rSCAN gives ReRu (P3m1, #156) a density of states within about 0.4 eV of the Fermi energy of 0.729 states/eV per atom.
PBEsol gives a neutral Al vacancy in In2GaAlN4 (P3m1) (32-atom cell) (remark: doubtful: the moment doesn't fit the electron count, so bands are partly filled on this k-mesh) a total spin magnetic moment of the cell of 2.401 Bohr magnetons and a max. atomic spin moment m_s of 0.414 Bohr magnetons.
r²SCAN predicts that S_Cl in YBi₂O₄Cl (P4/mmm, #123) (1 in 4) has a computed largest E_g near the Fermi energy of 1.302 eV and a computed HOMO-LUMO gap of 0.000 eV. When undoped YBi2O4Cl (P4/mmm) is measured, the band gap is 2.5 eV (powder, diffuse reflectance).
PBEsol gives Ag_Zn (site 1 of 2) in MgZnO₂ (P3m1, #156) (1 in 8) a total spin magnetic moment of the cell of 0.998 Bohr magnetons and a max. atomic spin moment m_s of 0.288 Bohr magnetons.
LDA gives neutral Seᵢ in Zn₂SeTe (R3m, #160) (under +0.5% of biaxial strain in the (0001) plane ({111} on the underlying cubic axes), 28-atom cell, from the pure elements) (remark: doubtful: it includes the strain energy of another functional's geometry) a formation energy of 1.23 eV.
HSE06 predicts that the PbSnSTe(112̄0) surface (R3m, #160) (6.5 Å film) has a computed VBM–CBM gap of 0.69 eV.
HSE06 gives ZnCd₂F₂Br₄ (I4/mmm, #139) a computed VBM–CBM gap of 3.22 eV.
HSE06 gives the (100) surface of In3PAsSb (Imm2) (6.5 Å film) a computed minimum vertical band gap of 1.254 eV.
r2SCAN+rVV10 predicts that GeSb2S2Te2 (R3m) has a harmonic mean of the directional hole effective masses of 0.238 m₀.
HSE06@PBE gives the (10-11) surface of Rb2O (R-3m) (10.9 Å film) an E_vac − E_CBM of 1.33 eV.
PBEsol predicts that BiAuO₃ (Ama2, #40) has a cell length a of 5.652 Å, a lattice constant b of 13.28 Å and a lattice constant c of 3.956 Å.
rSCAN gives the SrSbBr(1 0 0) surface (Fdd2, #43) (6.2 Å film) (remark: doubtful: the cells may differ in a second way, such as a distortion that only some of them made, so their differences needn't come from the stated change) an E_vac − E_CBM of 3.84 eV.
LDA gives the γ-CuTi-type ZrAg(1 0 0) surface (6.9 Å film) a density of states within about 0.2 eV of the Fermi energy of 0.941 states/eV per atom.
MACE-MPA-0 (machine-learned potential) gives CoNiAl₂ (P2₁, #4) a Hill shear modulus of 82.54 GPa and a Young's modulus (Voigt–Reuss–Hill average) of 210.5 GPa.
SevenNet-0 (machine-learned potential) gives Mg2SnSiN4 (P21) a Hill shear modulus of 71.49 GPa, a Young's modulus (Voigt–Reuss–Hill average) of 183.4 GPa, an ω_max(Γ) of the simulation cell of 812.0 1/cm, an isotropic Poisson ratio (VRH) of 0.283, a longitudinal wave velocity of the polycrystalline aggregate of 7.516 km s⁻¹ and an isotropic aggregate V_S of 4.137 km s⁻¹.
PBEsol gives In_Sn in TiSnS₄ (Imma, #74) (1 in 6) a cell length a of 6.758 Å, a lattice constant b of 7.362 Å, a lattice constant c of 10.24 Å, a mean distance between the dopant and its 6 nearest neighbours of 2.622 Å and a ΔV_atom/V_atom of 0.003 %.
PBEsol predicts that a slab cut parallel to the (010) plane of TaMo (about 14 Å thick ({110} on the underlying cubic axes), with Nb for the outermost Ta) has a vacuum work function of 4.64 eV.
PBEsol predicts that NiAl₇ (I4/mmm, #139) has a density of states within about 0.4 eV of the Fermi energy of 0.347 states/eV per atom, a Hill shear modulus of 55.52 GPa, a Young's modulus (Voigt–Reuss–Hill average) of 140.6 GPa, an elastic modulus C11 of 174.3 GPa, an elastic modulus C12 of 68.56 GPa and an elastic modulus C13 of 59.12 GPa.
PBE predicts that LaScBiAlO₆ (R3, #146) has a mass density of 6.397 g/cc, a nearest-neighbor distance averaged over all atoms of 2.051 Å, a cell length a of 5.773 Å, a lattice constant c of 13.92 Å, an average distance from La to its 6 nearest neighbors of 2.490 Å and an average distance from Sc to its 6 nearest neighbors of 2.173 Å.
PBEsol predicts that the wurtzite MgSe(112̄0) surface (P6₃mc, #186) (4.2 Å film) has an E_vac − E_CBM of 3.33 eV.
MACE-MPA-0 (machine-learned potential) gives CdSnSi₂O₆ (C2/c, #15) a V/N of 13.3 Å3/atom.
PBE predicts that a neutral Ru vacancy in TaRuN (P4/nmm) (24-atom cell) has a maximum displacement of a host atom from its unrelaxed position of 0.077 Å.
PBEsol gives the NiZnAs₂Te₂(1 0 0) surface (Pmn2₁, #31) (4.3 Å film) an E_vac − E_CBM of 4.35 eV.
HSE06@PBE predicts that the In₃AlGaP₅(0 1 0) surface (Cm, #8) (8.1 Å film) has an E_vac − E_VBM of 5.79 eV.